First-principles data

tetragonal FeCr2O6 in P42/mnm
functional: r2SCAN+U
maximum on-site magnetic moment: 3.92 μB
saturation magnetisation μ_0M_s: 0.27 T
absolute spin polarisation at the Fermi level: 100 %
energy gain of the FM state over the most stable alternative spin configuration: -13 meV per magnetic atom

orthorhombic LuTiO3 in Pnma
functional: r2SCAN
maximum on-site magnetic moment: 0.66 μB
saturation magnetisation μ_0M_s: 0.21 T
energy gain of the FM state over the most stable alternative spin configuration: 10 meV per magnetic atom

tetragonal CsMnF4 in P4/mbm
functional: r2SCAN
remark: the magnetic order is undecided
maximum on-site magnetic moment: 3.25 μB
saturation magnetisation μ_0M_s: 0.46 T
energy gain of the FM state over the most stable alternative spin configuration: 0.0 meV per magnetic atom
lab value: CsMnF4 (P4/n): ordered moment 4 μB (for Mn, 2.2 K, neutron powder diffraction)

CuMg3NiO5 in Cm
functional: r2SCAN+U
maximum on-site magnetic moment: 1.65 μB
saturation magnetisation μ_0M_s: 0.00 T
energy gain of the FM state over the most stable alternative spin configuration: -61 meV per magnetic atom